Calculated properties

In the lab, NaF (Fm-3m) shows a C44 of 27.94 GPa (single crystal, 300 K). SCAN predicts that rock salt sodium fluoride in Fm-3m, no. 225 has a stiffness matrix element C44 of 28.7 GPa and a stiffness matrix element C66 of 28.7 GPa.